First-principles data

HSE06 hybrid DFT predicts that the (110) face of SnPb5S6 (space group No. 10) (7.2 Å film) has a calculated bandgap energy of 1.55 eV.
DFT (PBEsol) predicts that MoWGeSi3 (space group No. 99) has a DOS near E_F (about ±0.4 eV) of 0.155 states/eV per atom.
r2SCAN+rVV10 gives a Zr-for-W substitution in Ni2MoW (space group No. 123) (1 in 8) a DOS near E_F (about ±0.4 eV) of 0.872 states/eV per atom.
HSE06 hybrid DFT gives the (100) surface of Au4Cu4In (space group I4/m) (16.1 Å film) a work function of 4.39 eV.
r2SCAN meta-GGA gives a neutral Mg self-interstitial in MgCa3O4 (space group No. 47) (32-atom cell) a calculated width of the largest electronic gap close to E_F of 3.348 eV and a calculated energy gap between occupied and unoccupied states of 0.421 eV.
DFT-LDA gives a Br-for-B substitution (3-fold site) in Ta3B4 (space group No. 71) (1 in 20) (remark: doubtful: it includes the strain energy of another functional's geometry) a substitutional energy of 10.08 eV.
HSE06 hybrid DFT predicts that a neutral Nb vacancy in NbTi4ZrN6 (space group No. 156) (48-atom cell, from the pure elements) (remark: doubtful: it includes the strain energy of another functional's geometry) has a formation energy E_f of 1.24 eV.
DFT-LDA predicts that a neutral In-on-Sc antisite defect (site 4 of 4) in InSc4YN6 (space group No. 156) (36-atom cell, from the pure elements) (remark: doubtful: it includes the strain energy of another functional's geometry) has a formation energy E_f of 4.74 eV.
MACE-MPA-0+D3(BJ) (machine-learned potential) gives Na5LiO6 (space group R32) (remark: doubtful: the cell and its end members may not have kept one structure) an enthalpy of mixing ΔH_mix from the P-6m2 end members LiO and NaO of 63.59 meV/atom.
HSEsol gives a neutral Sb-on-As antisite defect (site 2 of 3) in AlIn5As3Sb3 (space group No. 156) (36-atom cell) a calculated energy gap between occupied and unoccupied states of 0.000 eV.
In experiments on bulk Ba2V2O7 (P-1), the band gap is 3.09 eV (powder, UV-visible absorption edge). DFT (PBEsol) predicts that the (110) face of Ba2V2O7 (barium divanadate) (space group No. 12) (6.2 Å film) has a calculated minimum direct band gap of 3.288 eV.
DFT (PBEsol) predicts that GaZnAg2Ca4 (space group No. 166) (remark: without LO-TO splitting) has a maximum zone-center phonon frequency (no LO-TO splitting) of 197 cm-1.
r2SCAN meta-GGA gives MgZnS2 (space group Pmn21) a formation energy from the elements of -1.32 eV per atom.
r2SCAN meta-GGA predicts that a neutral Sr vacancy (site 2 of 2) in SnTi2Sr3O9 (space group No. 164) (30-atom cell) has an average nearest-neighbor outward relaxation at the defect site of 0.039 Å and a greatest distance moved by any host atom of 0.110 Å.
DFT (PBEsol) predicts that CuNi2Zr (space group No. 139) has a DOS near E_F (about ±0.4 eV) of 0.429 states/eV per atom.
optB88-vdW gives a neutral F self-interstitial in HgLiRbF6 (space group No. 149) (27-atom cell) a DOS near E_F (about ±0.4 eV) of 0.417 states/eV per atom.
SCAN predicts that a neutral Ge vacancy (next to 2 Ge and 2 Si) in SiGe (space group Imm2) (32-atom cell) has a calculated energy gap between occupied and unoccupied states of 0.000 eV.
N12 predicts that PdRbCsH2 (space group No. 63) has an atomic volume of 25.5 A^3/atom.
HSE12 gives CoI2O6 (space group No. 4) a total magnetic moment per atom of 0.33 μ_B/atom.
HSE06 hybrid DFT predicts that CuUP2 (space group No. 139) has a DOS near E_F (about ±0.4 eV) of 0.327 states/eV per atom, a spin polarization P close to the Fermi level of 45.61 % and a largest atomic spin magnetic moment of 1.950 μB.
HSEsol predicts that the (10-11) face of Ti2Se3 (space group No. 167) (10.3 Å film) has a calculated bandgap energy of 0.37 eV.
r2SCAN meta-GGA predicts that SnTiS4 (space group No. 14) has a minimum nearest-neighbour distance of 2.394 Å.
Experimentally, Pb3O4 (minium, tetragonal, P42/mbc) has a density of 8.9 g/cm³. r2SCAN+rVV10 predicts that Pb3O4 (space group P21/c) has a density of 8.873 g/cm^3, a mean nearest-neighbour distance of 2.184 Å, an a of 8.394 Å, a b of 5.187 Å, a lattice parameter c of 5.937 Å and a ∠(a, c) of the conventional cell of 96.92 degrees.
HSE06 hybrid DFT gives a (001)-cut slab of VTi2HfO8 (about 10 Å thick (on the ordered crystal's own axes), with Se for the outermost O) a total magnetic moment per atom of 0.15 μ_B/atom.